HfZrTi2S8 (space group Pmm2) was studied in MACE-MPA-0+D3(BJ) (machine-learned potential), where its volume equals 21.4 Å³ per atom.

TaBiCa2O6 (space group Pmm2, no. 25) was studied in SevenNet-0 (machine-learned potential), where its volume equals 16.8 Å³ per atom.

ZrSSe (space group P2/m) was studied in PBE+D3(BJ), where its volume equals 23.1 Å³ per atom.

ordered Hf0.4Zr0.6O2 (space group R-3m, no. 166) was studied in MACE-MPA-0 (machine-learned potential), where its volume equals 11.2 Å³ per atom.

Within PET-MAD-S 1.6 (machine-learned potential), Zn5S2Se2Te (space group I-4m2, no. 119) (ε_[001] = +1%, uniaxial) is found to have a volume of 22.6 Å³ per atom.

PdNi6Al (space group P4/mmm) (+1.6% biaxial strain in the (001) plane) was studied in EAM (force field), where its volume equals 12.2 Å³ per atom.

Within PBE, ordered Zr0.5Ti0.5Si2 (space group F222, no. 22) (biaxial ε∥ = +0.8%, (001) plane) is found to have a volume of 15.7 Å³ per atom.

Within PBEsol, wurtzite GaSb (space group P63mc) is found to have a volume of 28.5 Å³ per atom.

Within PBEsol, GeSiO4 (space group I41md) (-1% uniaxial strain along [110]) is found to have a volume of 8.6 Å³ per atom.

AlB5N6 (space group Cm) (at 8 GPa) was studied in GFN1-xTB (tight binding), where its volume equals 6.6 Å³ per atom.

ordered Hf0.5Zr0.5O2 (space group Cmmm, no. 65) was studied in LDA, where its volume equals 12.3 Å³ per atom.

Within PBEsol, Nb5N6 (space group P63/mcm) (+2% biaxial strain in the (11-20) plane) is found to have a volume of 11.2 Å³ per atom. In the lab, unstrained Nb5N6 (P63/mcm) shows a volume of 11.02 Å³/atom (diffraction).

ordered Cd0.75Hg0.25S (space group Pm, no. 6) was studied in PBEsol, where its volume equals 24.9 Å³ per atom.

Within r²SCAN, rock-salt NbC (space group Fm-3m, no. 225) (biaxial ε∥ = -3%, (111) plane) is found to have a volume of 10.8 Å³ per atom. In experiments on unstrained NbC (Fm-3m), the volume is 11.16 Å³/atom (diffraction).

BiYBa2O6 (space group P4/mmm, no. 123) (ordered P4/mmm structure with 67% unlike-atom pairs) was studied in SevenNet-0 (machine-learned potential), where its volume equals 16.8 Å³ per atom. In the lab, BiYBa2O6 (Fm-3m) shows a volume of 15.73 Å³/atom (diffraction).

A15 Nb3Al (space group Pm-3n) was studied in PBEsol, where its volume equals 17.0 Å³ per atom.

Ag3Ir (space group Cmmm, no. 65) (pressure: 4 GPa) was studied in r²SCAN, where its volume equals 16.0 Å³ per atom.

Within MEAM (force field), Co3Pd (space group R-3m, no. 166) (biaxial ε∥ = -1.5%, (0001) plane) is found to have a volume of 11.9 Å³ per atom.

Within PBEsol, TiMoN2 (space group P-3m1) (at 10 GPa) is found to have a volume of 9.3 Å³ per atom.

Zr2Al4C5 (space group R-3m, no. 166) was studied in PET-MAD-S 1.6 (machine-learned potential), where its volume equals 12.1 Å³ per atom. Experiment gives Zr2Al4C5 (R3m) a volume of 11.86 Å³/atom (diffraction).

Within SevenNet-0 (machine-learned potential), TiLi7O6 (space group R3, no. 146) is found to have a volume of 9.3 Å³ per atom.

Within PBEsol, Co3Rh (space group P-6m2, no. 187) (ε_[0001] = +1.2%, uniaxial) is found to have a volume of 11.4 Å³ per atom.

Within GFN1-xTB (tight binding), NiPtCo2Si4 (space group Pm, no. 6) (biaxial ε∥ = -1%, (010) plane) (remark: doubtful: it relaxed to a cell whose proportions differ from the given one's by over 8%) is found to have a volume of 13.4 Å³ per atom.

α-NaAlO2 (space group R-3m) was studied in PBE, where its volume equals 9.8 Å³ per atom.